[GGA-PBEsol] KNbO3 (Pnma, orthorhombic) (remark: without LO-TO splitting): highest Γ-point phonon frequency = 887 cm⁻¹ [observed: KNbO3 (orthorhombic perovskite, Amm2): highest zone-centre phonon = 602 cm⁻¹ (ceramic, 300 K, Raman scattering)]
[time-dependent LDA] Ruddlesden-Popper SrGd2Al2O7: main peak position of the TDDFT energy-loss function = 33.6 eV
[r2SCAN meta-GGA] Hf2BN (R3m, rhombohedral): magnetization M = 0.00 μB/atom
[DD-r²SCANH with spin-orbit coupling] pyrochlore Y2Ge2O7: theoretical band gap = 6.39 eV
[r2SCAN meta-GGA] Mg2Rh (I4/mmm, tetragonal): phonon-limited resistivity at room temperature along the most conductive direction (r2SCAN) = 4.96 micro-ohm cm, resistivity ratio of the least conductive to the most conductive direction at the r2SCAN level = 1.4, phonon contribution to the resistivity at 77 K (Ziman formula, r2SCAN meta-GGA) = 0.94 micro-ohm cm, temperature coefficient of the phonon-limited resistivity at room temperature in r2SCAN = 0.371 % per K, electron transport lifetime τtr at room temperature (Drude model, r2SCAN) = 25.8 fs, Drude plasma frequency calculated with r2SCAN = 5.56 eV
[r2SCAN meta-GGA] LiSc2Tc (Fm-3m): atomic volume = 17.7 Å^3/atom
[r²SCAN+rVV10, averaged at 300 K] ZrIBr (C2/m, monoclinic): ⟨mh*⟩ = 1.01 mₑ
[r²SCAN+D4] Sc2(CN2)3 (C2/m, monoclinic): lowest zone-centre optical mode frequency = 143 cm⁻¹, highest zone-centre vibrational frequency including the LO shift = 2274 cm⁻¹
[phonons alone in PBEsol, at 300 K] LiBi2 (Fm-3m, cubic): electron λ_mfp(300 K) = 5.4 nm
[r2SCAN meta-GGA] Nd2UO6 (Immm, orthorhombic): atomic volume = 13.6 Å^3/atom
[r2SCAN meta-GGA] Mo3Zn (Pm-3n): heat of formation = 0.03 eV atom⁻¹
[r2SCAN meta-GGA] Hg24Pb17Se11 (Cm): magnetization M = 0.00 μB/atom
[GW (G₀W₀@r²SCAN)] Li4TiS3Br2 (Imm2, orthorhombic): theoretical band gap = 2.72 eV
[r2SCAN meta-GGA] NaMg2Au (Fm-3m): photon-energy span of the optically clear window above the lowest-lying plasmon mode = 0.00 eV, width of the photon-energy interval showing hyperbolic behaviour = 0.00 eV, chroma C* = 42, CIE 1976 lightness (L*) = 76, CIELAB a* = 41, CIELAB b* = -10
[r²SCAN, for the best-conducting or the mean polarisation] Li2MgIn3 (Pmma), wavelength: 190, thickness: 10: lowest plasmon energy ħω_p (highest-conductivity or averaged polarization) = 11.53 eV
[GGA-PBEsol] CaScIr5P2 (P4/mmm, tetragonal): atomic volume = 15.2 Å^3/atom